{"formula": "PbSn9", "sg": "C2", "case": "at 4 GPa", "xc": "PBEsol", "ρ_calc [g/cm³]": 8.261, "average nearest-neighbour interatomic distance [Å]": 2.960, "minimum first-shell coordination distance d_min of Sn [Å]": 2.938, "distance from tin to the furthest atom in its first coordination sphere [Å]": 3.156, "volume change [%]": -6.197}
{"formula": "ordered ZrS₁.₅Se₀.₅", "case": "ultrathin sheet, +0.8% biaxial strain in its plane", "xc": "GFN1-xTB (tight binding)", "remark": "doubtful", "average electron effective mass [m0]": 5.57}
{"formula": "tetragonal ScAgCs₂Cl₆", "sg": "P4/mmm", "xc": "SevenNet-0 (machine-learned potential)", "Hill shear modulus [GPa]": 9.65, "isotropic Young's modulus in the Voigt–Reuss–Hill (VRH) scheme [GPa]": 24.91, "elastic stiffness coefficient c11 [GPa]": 49.63, "elastic stiffness coefficient c12 [GPa]": 20.13, "elastic stiffness coefficient c13 [GPa]": 10.80, "elastic stiffness coefficient c33 [GPa]": 19.78}
{"formula": "orthorhombic ordered Hg₀.₅Cd₀.₅S₀.₅Se₀.₅", "sg": "Pmm2", "xc": "revPBE", "lowest q = 0 optical phonon frequency ν_opt (minus sign if imaginary) [cm-1]": 29.13}
{"formula": "Fe2Co3Ni3", "sg": "P-4m2", "case": "-1.6% biaxial strain in the (001) plane", "xc": "PBEsol", "relative change in the (001) interplanar spacing [%]": 1.942}
{"formula": "rhombohedral Pt₂CsSe₃", "sg": "R-3m", "case": "+0.5% biaxial strain in the (0001) plane", "xc": "PBE", "average electron effective mass [m0]": 0.41}
{"formula": "hexagonal PbSi₄C₇", "sg": "P-6", "xc": "LDA", "computed smallest valence-to-conduction band gap at the same k-point [eV]": 0.190}
{"formula": "rhombohedral ordered K₀.₅Li₀.₅NbO₃", "sg": "R3m", "xc": "PBEsol", "computed band gap E_g [eV]": 2.1}
{"formula": "GST124", "case": "ultrathin sheet, -0.5% uniaxial strain in its plane, at right angles to a shortest lattice vector", "xc": "rSCAN", "remark": "doubtful", "CBM depth below vacuum [eV]": 4.2}
{"formula": "rhombohedral Ga₅NAs₄", "sg": "R3m", "xc": "LDA", "E_f [eV/atom]": -0.2}
{"formula": "tetragonal NiCoFe", "sg": "I4mm", "case": "-2% biaxial strain in the (100) plane", "xc": "EAM (force field)", "volume [Å^3/atom]": 11}
{"formula": "Ni3AgIn6", "sg": "P3m1", "case": "-2.4% biaxial strain in the (11-20) plane", "xc": "PBEsol", "lattice constant a [Å]": 4.382, "cell parameter along the c axis [Å]": 10.50, "ρ_calc [g/cm³]": 9.047, "average nearest-neighbour interatomic distance [Å]": 2.572, "minimum first-shell coordination distance d_min of Ag [Å]": 2.723, "distance from silver to the furthest atom in its first coordination sphere [Å]": 3.028}
{"formula": "orthorhombic SbGaPAs", "sg": "Pmm2", "xc": "PBEsol", "electronic DOS in a window of about ±0.2 eV centered on the Fermi energy [states/eV per atom]": 0.467, "mean Fermi velocity ⟨v_F⟩ [10⁵ m/s]": 5.523}
{"formula": "TiSnS₂Se₂", "case": "ultrathin sheet", "xc": "LDA", "remark": "doubtful: it includes the strain energy of another functional's geometry", "E_f [eV/atom]": -0.7}
{"formula": "Mo2STe3", "sg": "Imm2", "case": "+0.5% biaxial strain in the (010) plane", "xc": "r²SCAN+rVV10", "volume [Å^3/atom]": 24}
{"formula": "trigonal Co₂Na₁₁K₃O₉", "sg": "P3", "xc": "PBE+U", "E_f [eV/atom]": -1.4}
{"formula": "tetragonal magnesium chromite", "sg": "I4₁/amd", "xc": "PBEsol", "volume [Å^3/atom]": 10, "experiment": "volume = 10.31 Å³/atom (diffraction)"}
{"formula": "tetragonal CoIrSi₄", "sg": "P4/mmm", "xc": "r²SCAN+rVV10", "remark": "doubtful: it includes the strain energy of another functional's geometry", "E_f [eV/atom]": -0.5}
{"formula": "rhombohedral ordered In₀.₅Ga₀.₅P₀.₅Sb₀.₅", "sg": "R3m", "case": "+1.5% uniaxial strain along [11-20]", "xc": "PBE", "electronic DOS in a window of about ±0.2 eV centered on the Fermi energy [states/eV per atom]": 0.154, "mean Fermi velocity ⟨v_F⟩ [10⁵ m/s]": 3.488, "E(ε) − E(0) [meV per atom]": 0.956, "stress along the uniaxial loading direction (positive for tension) [GPa]": 0.747}
{"formula": "cubic tungsten", "sg": "Im-3m", "xc": "PBE", "bulk elastic modulus [GPa]": 308, "experiment": "bulk modulus = 308 GPa (bcc, earlier compression experiment)"}
{"formula": "Ru2WVO8", "sg": "Cmmm", "case": "on the lattice of Hf2WVO8", "xc": "r2SCAN", "magnetic moment [Bohr magnetons per atom]": 0.4}
{"formula": "zinc-blende gallium(III) phosphide", "sg": "F-43m", "xc": "PBEsol+D3", "m_h* (harmonic average over directions) [m0]": 0.204, "experiment": "hole mass = 0.67 m_e (sphalerite)"}
{"formula": "ZrBeSi", "sg": "P63/mmc", "case": "-3% biaxial strain in the (11-20) plane, other dimensions held", "xc": "HSEsol", "computed band gap E_g [eV]": 0.0}
{"formula": "BiMn2SbO6", "sg": "R3", "xc": "MACE-MPA-0 (machine-learned potential)", "elastic stiffness coefficient c11 [GPa]": 108.8, "elastic stiffness coefficient c12 [GPa]": 135.7, "elastic stiffness coefficient c13 [GPa]": 37.92, "elastic stiffness coefficient c33 [GPa]": 124.1, "elastic stiffness coefficient c44 [GPa]": 19.43}
{"formula": "WMoS4", "sg": "Pm", "xc": "GW (G0W0 from PBEsol)", "computed band gap E_g [eV]": 1.2, "experiment": "WMoS4 (alloy, P63/mmc): band gap = 1.4 eV (photoluminescence at ambient conditions)"}
{"formula": "rhombohedral ZrTi₂PbO₆", "sg": "R32", "xc": "PBE", "ρ_calc [g/cm³]": 6.709, "average nearest-neighbour interatomic distance [Å]": 2.049, "lattice constant a [Å]": 5.618, "cell parameter along the c axis [Å]": 13.31, "⟨d⟩ from the Zr site to its 12 NNs [Å]": 2.732}
{"formula": "trigonal ordered Mg₀.₂₅Cd₀.₂₅Zn₀.₅S", "sg": "P3m1", "case": "-2% uniaxial strain along [0001]", "xc": "PET-OMAD-S (machine-learned potential)", "E(ε) − E(0) [meV per atom]": 2.351, "stress along the uniaxial loading direction (positive for tension) [GPa]": -1.750}
{"formula": "simple cubic antimony", "case": "at 6 GPa", "xc": "PBEsol", "electronic DOS in a window of about ±0.2 eV centered on the Fermi energy [states/eV per atom]": 0.452, "mean Fermi velocity ⟨v_F⟩ [10⁵ m/s]": 16.30}
{"formula": "trigonal ordered CuAl₀.₅Ga₀.₅O₂", "sg": "P-3m1", "xc": "PBE", "E_f [eV/atom]": -1.7}
{"formula": "WTi2ReS8", "sg": "P-6m2", "case": "+0.8% biaxial strain in the (0001) plane", "xc": "PBE", "remark": "doubtful: the average over energy may be far from the value at the Fermi level itself, and can even change the other way", "electronic DOS in a window of about ±0.4 eV centered on the Fermi energy [states/eV per atom]": 0.364, "spin polarisation of the electronic states near the Fermi level [%]": 8.80}
{"formula": "tetragonal VTiHf₂N₄", "sg": "P4mm", "xc": "r2SCAN", "volume [Å^3/atom]": 11}
{"formula": "orthorhombic Ni₅Pt₃CoFe₃", "sg": "Pmmm", "xc": "WC", "magnetic moment [Bohr magnetons per atom]": 1.2}